Formula, Symmetry, experimental value, Theory, Remark, Volume [A^3/atom]
CoAl2, Fm-3m, -, BEEF-vdW, -, 15.1
TaW₃Mo₄, P2/m, -, LDA, -, 15.5
Sr₆Sb₃O₂, I4/mmm, -, MACE-MPA-0 (machine-learned potential), -, 30.8
MnCu₃In₄, I4/mmm, -, r2SCAN, doubtful, 17.0
Ca₄Se₃, R3̄m, -, SevenNet-l3i5 (machine-learned potential), -, 29.4
NbMo₄WCN₅, Pm, -, r2SCAN, -, 10.3
In₆Al₂N₄AsP₃, Cm, -, PBEsol, -, 21.0
TaRhCoZn, I4̄m2, -, PET-OMat-S (machine-learned potential), -, 14.0
BeZn₂Te₃, P3m1, -, r2SCAN, -, 26.6
Sn2Si5C, I-4, -, PBE0, -, 19.6
CsCaHF₂, P4/mmm, -, vdW-DF-cx, -, 18.5
Sb2Se3, P21/c, Sb2Se3 (Pnma): volume = 26.92 Å³/atom (diffraction), rVV10, -, 29.4
In₂AsSb, P4/nmm, -, r2SCAN+D3(BJ), -, 26.1
AcLaTl₂Te₄, P2/m, -, HSE06, -, 39.5
AlTaSe₃S, C2/m, -, r2SCAN+D3(BJ), -, 22.5
Ni₂AsPO₈, Imm2, -, PBEsol, -, 8.8
BaSrMgGa2As4, Cm, -, r2SCAN, -, 25.0
MgBePbGeP4, I-4, -, r2SCAN, -, 21.4
CdPo, F4̄3m, volume = 37.01 Å³/atom (diffraction), PET-MAD-S 1.6 (machine-learned potential), -, 38.0
AlGaSi₂O₆, P31m, -, LAK, -, 11.5
Sc₃Ru₂Ga, P4/mmm, -, r2SCAN, -, 17.1
Y₃IrNi₂Al₃, P6̄2m, -, r2SCAN, -, 18.6
CrMnNi₄, Amm2, -, MEAM (force field), -, 11.4
Rb₃Lu₂ScPo₆, C2/m, -, HSE06, -, 38.4
Ti₂Pt₆Cu₃Ag, Cm, -, PBEsol, -, 14.2
Cd₅Se₂STe₂, Imm2, -, r2SCAN, -, 30.5
AlGaB₄, Immm, -, PBEsol, -, 8.9
BaSrTiSnO6, F-43m, -, r2SCAN, -, 13.1
NbMo2Al12, Cm, -, r2SCAN, -, 16.0
In2GeTe, I-42d, -, r2SCAN, -, 32.8
Zr3Mn3Ir3Si2Ge, Imm2, -, r2SCAN, -, 14.5
HfCoNi₃Ga₃, I2₁2₁2₁, -, PBEsol, -, 12.6